Simulation summary

Crystal, Space group, Case, Method, Enthalpy of formation [eV/atom], experiment
Ca3Pd2C12, R-3m, -, r2SCAN, -0.18, -
NaCuZnTe2, P3m1, -, r2SCAN, -0.56, -
AlSi12C12NH, P-3m1, -, r2SCAN+rVV10, -0.39, -
FeTaO4, P2/c, -, r2SCAN+U, -2.59, -
Ni7Pt2B8, C2/m, -, r2SCAN, -0.22, -
Y2Ti(AsF6)4F6, P-1, -, r2SCAN, -2.90, -
Zr6Pb3C4, R3m, -, r2SCAN, -0.78, -
Sc3As2S, Immm, -, r2SCAN, -1.80, -
BiZnCl4, P4/nnc, -, r2SCAN, -1.19, -
ordered Cu2Te0.5Se0.5, P3m1, -, r2SCAN, -0.07, -
Y5Ge3, P63/mcm, -, r2SCAN+rVV10, -0.95, "formation enthalpy -719 kJ/mol, or -0.931 eV per atom (give or take 0.052, at 298 K)"
stannite Cu2ZnSiTe4, I-42m, -, HSE06, -0.31, -
BaLaSn2Se, P4/nmm, no spin, r2SCAN+rVV10, -1.25, -
AgTh2Nb3O12, C2/c, -, r2SCAN, -3.10, -
Ba11PbBi8Te4O36, P1, -, r2SCAN, -2.03, -
Ba2YAgO3Te, P-421m, -, SCAN, -2.59, -